First-principles data

| crystal | space group | system | method | remark | largest spin moment on one atom [μB] | experiment |
|---|---|---|---|---|---|---|
| cubic Rb2CdNiF6 | Fm-3m | - | mBJ | not the ground state | 1.864 | - |
| tetragonal Sr2MgRhO6 | I4/m | - | DFT-HSE06 | not the ground state | 1.456 | - |
| gadolinium vanadate | - | film with its surfaces parallel to the (100) planes, film thickness ~7 Å | HISS | - | 6.924 | - |
| orthorhombic Ba2MnS3 | Pnma | - | DFT-PBEsol | not the ground state | 4.020 | ordered moment 3.38 μB (orthorhombic Pnma, single crystal, for Mn, 4 K, single-crystal neutron diffraction) |
| tetragonal plutonium ditelluride | P4/nmm | - | DFT-HSE06 | - | 5.035 | - |
| tetragonal holmium orthovanadate(100) | I4_1/amd | 3.6 Å thick film | DFT-HSE06 | - | 3.932 | - |
| TaNb2MoS8 | P-6m2 | - | r²SCAN+D3(BJ) | - | 0.513 | - |
| orthorhombic Sr4HfCoO8 | Cmmm | - | DFT-r2SCAN | - | 0.853 | - |